Calculated properties

According to PBE, Al4Sb3Bi in P-4m2 has a volume per atom of 31.0 Å³/atom.
At the r2SCAN+D3(BJ) level, zinc orthosilicate (Zn2SiO4) in Pbam shows a volume per atom of 9.0 Å³/atom. Experiment gives Zn2SiO4 (R-3) a volume of 12.52 Å³/atom (diffraction).
According to PET-OMat-S (machine-learned potential), hexagonal gadolinium sesquioxide has a volume per atom of 14.5 Å³/atom. Experimentally, Gd2O3 (Ia-3) has a volume of 15.70 Å³/atom (diffraction).
At the PET-OMat-S (machine-learned potential) level, Pb3C2Ge in P3m1 shows a volume per atom of 23.5 Å³/atom.
At the MACE-MPA-0+D3(BJ) (machine-learned potential) level, wolframite-type scandium orthotantalate shows a volume per atom of 11.8 Å³/atom.
According to PET-OMAD-S (machine-learned potential), α-GeTe in R3m has a volume per atom of 26.1 Å³/atom. In experiments on GeTe (Fm-3m), the volume is 26.81 Å³/atom (diffraction).
According to PBE, SnGe in P2_1/m has a volume per atom of 30.0 Å³/atom.
According to PBEsol, Mg3ZnS2O2 in Cmmm has a volume per atom of 13.7 Å³/atom.
According to PBE, Nb5VN3 in Cm has a volume per atom of 13.1 Å³/atom.
According to r2SCAN+rVV10, Sn2GeZnO4 in Pm has a volume per atom of 16.1 Å³/atom.
At the PBEsol level, Ba2RuTaO6 in P4/mmm shows a volume per atom of 13.1 Å³/atom.
At the PBE level, TiSiN2O in Cm shows a volume per atom of 13.3 Å³/atom.
According to PET-OMat-S (machine-learned potential), Sr3AlN3 in P6_3/m has a volume per atom of 19.6 Å³/atom.
According to PET-OMat-S (machine-learned potential), Cu3TaSeS3 in R3m has a volume per atom of 21.6 Å³/atom.
According to PBE, Sn2GeCSi4O16 in C2 has a volume per atom of 14.7 Å³/atom.
According to PBEsol, Mg4Sn2SiGeN8 in P1 has a volume per atom of 12.5 Å³/atom.
According to PBEsol, AlCu in C2/m has a volume per atom of 13.2 Å³/atom.
According to PBEsol, ε-Ag3Sn in Pmmn has a volume per atom of 18.2 Å³/atom. Experimentally, Ag3Sn (Pmmn) has a volume of 18.49 Å³/atom (diffraction).
At the revPBE level, HfTiZr2Nb2N6 in Amm2 shows a volume per atom of 11.4 Å³/atom.
According to PBE, Mg2SiGeO6 in Cm has a volume per atom of 10.0 Å³/atom.
According to MACE-MPA-0 (machine-learned potential), BaSrSb6 in P4/mmm has a volume per atom of 30.6 Å³/atom.
At the LDA+U level, titanium(IV) oxide (TiO2) in P3_121 shows a volume per atom of 20.2 Å³/atom. In experiments on TiO2 (P42/mnm), the volume is 10.39 Å³/atom (300 K, diffraction).
At the r2SCAN+D4 level, rutile zinc(II) fluoride shows a volume per atom of 11.5 Å³/atom. Experiment gives it a volume of 11.55 Å³/atom (diffraction).
At the PBE level, tetragonal zirconium(IV) oxide shows a volume per atom of 11.4 Å³/atom. Measurements on ZrO2 (P42/nmc) find a volume of 11.16 Å³/atom (diffraction).